AgAlO2 (R-3m): calculated and measured properties

Band gap: calculated: PW91 1.11 eV; rSCAN 1.38 eV; WC 0.91 eV; PBE 0.82 eV; PBEsol 0.91 eV; mBJ 2.45 eV; HSE06@PBE 2.52 eV; optB88-vdW 1.02 eV; LDA 1.05 eV; r2SCAN 1.38 eV | measured: 3.6 eV (optical gap, powder, diffuse reflectance); 3.2 eV (3-layer polytype, powder, diffuse reflectance)
Lattice constant c: calculated: r2SCAN 17.67 Å; PBEsol 17.59 Å; LDA 17.4 Å | measured: 18.27 Å; 18.316 Å (3-layer polytype, powder XRD)
Highest zone-center phonon (calculated without LO-TO splitting): calculated: MACE-MPA-0 (machine-learned potential) 591.7 cm⁻¹; PBEsol 603.2 cm⁻¹; LDA 622.3 cm⁻¹ | measured: 711 cm⁻¹ (3-layer polytype, powder, Raman)
Lattice constant a: calculated: r2SCAN 2.859 Å; LDA 2.831 Å; PBEsol 2.859 Å | measured: 2.89 Å (3-layer polytype, powder)